With HSE, we obtain for V3Cu4 [P6/mmm] (remark: without LO-TO splitting) a top optical phonon of 297 cm⁻¹.

With LDA, we obtain for Fe2NiGa inverse Heusler alloy a volume of 11.0 Å³ per atom. When Fe2NiGa (Fm-3m) is measured, the volume is 12.07 Å³/atom (diffraction).